TiSiO4 (P21) / AM05 (remark: doubtful: it includes the strain energy of another functional's geometry) / E_f: -2.90 eV/atom
orthorhombic Ag2In2TeSe3 (Fmm2, #42) / DFT-PBEsol / E_f: -0.32 eV/atom
Zn4Hg4S4Te3Se (P3m1) / DFT-r2SCAN (remark: doubtful: it includes the strain energy of another functional's geometry) / E_f: -0.44 eV/atom
tetragonal W4Re3 (I4mm, #107) / LAK / E_f: 0.04 eV/atom
monoclinic Ag2ZnSiSO3 (Pc, #7) / MACE-MPA-0+D3(BJ) (machine-learned potential) / E_f: -1.31 eV/atom
Hf3ZrSe6S2, two-dimensional (2D) nanosheet / rev-vdW-DF2 / E_f: -1.42 eV/atom
3R-calcium disilicide / DFT-r2SCAN (remark: doubtful: it includes the strain energy of another functional's geometry) / E_f: -0.42 eV/atom; vs experiment: CaSi2 (6-layer polytype, R-3m): formation enthalpy = -113.4 kJ/mol (powder, 298 K, Knudsen effusion mass spectrometry and microbalance)
rhombohedral Si5CGe4 (R3m, #160) / DFT-PBEsol / E_f: 0.23 eV/atom
rhombohedral Hf4TiC5 (R-3m, #166) / DFT-r2SCAN / E_f: -1.09 eV/atom
Sc3Cu2AuSi3 (Amm2) / PET-OMAD-S (machine-learned potential) / E_f: -0.77 eV/atom
monoclinic SnSi4 (C2/m, #12) / MACE-MPA-0 (machine-learned potential) / E_f: 0.08 eV/atom
orthorhombic ZrTiN (Cmmm, #65) / DFT-PBEsol / E_f: -1.40 eV/atom
MoGe2 (Pnma) / DFT-PBEsol / E_f: -0.24 eV/atom
tetragonal TiSnO4 (I41/a, #88) / DFT-PBEsol / E_f: -2.34 eV/atom
BaCuZnAs2 (I-4m2) / DFT-PBE / E_f: -0.57 eV/atom
WMoTe3S, two-dimensional (2D) nanosheet / DFT-PBE / E_f: -0.30 eV/atom
Pd4Pt2Ge3 (Amm2) / DFT-PBEsol (remark: doubtful: it includes the strain energy of another functional's geometry) / E_f: -0.53 eV/atom
NbW2S5Se (Cm) / PBE+D3(BJ) / E_f: -0.96 eV/atom
rhombohedral Fe2Co2PdPtMn2 (R3m, #160) / MACE-MPA-0 (machine-learned potential) / E_f: 0.04 eV/atom
tetragonal Rb2TeBr5Cl (I4mm, #107) / MACE-MPA-0 (machine-learned potential) / E_f: -1.26 eV/atom
monoclinic InAlO3 (C2/m, #12) / DFT-PBE / E_f: -2.22 eV/atom
hexagonal TaNbC2 (P-6m2, #187) / SCAN (remark: doubtful: it includes the strain energy of another functional's geometry) / E_f: -0.52 eV/atom
α-SnO (P4/nmm), sheet, 1 layer / rVV10 (remark: doubtful: it includes the strain energy of another functional's geometry) / E_f: -1.34 eV/atom
rhombohedral CaSiTe3 (R3m, #160), two-dimensional (2D) nanosheet, 1-layer / optB88-vdW / E_f: -0.36 eV/atom
monoclinic FeCo4 (C2/m, #12) / DFT-PBEsol / E_f: 0.03 eV/atom
Sc4InN5 (R-3m) / DFT-PBE / E_f: -1.45 eV/atom
monoclinic ZrSi2N4 (Cc, #9) / vdW-DF-cx (remark: doubtful: it includes the strain energy of another functional's geometry) / E_f: -1.40 eV/atom
monoclinic Al5BO (C2, #5) / DFT-r2SCAN / E_f: -0.45 eV/atom
Mg3Zn3Al4N8 (C2) / PET-OMAD-S+D3(BJ) (machine-learned potential) / E_f: -0.85 eV/atom
orthorhombic Au2PbPSb (Amm2, #38) / DFT-r2SCAN (remark: doubtful: it includes the strain energy of another functional's geometry) / E_f: 0.00 eV/atom
orthorhombic Bi4O4TeSe (Cmmm, #65) / PBE+D3 / E_f: -0.91 eV/atom
orthorhombic CdInAlO4 (Imma, #74) / SevenNet-0 (machine-learned potential) / E_f: -1.94 eV/atom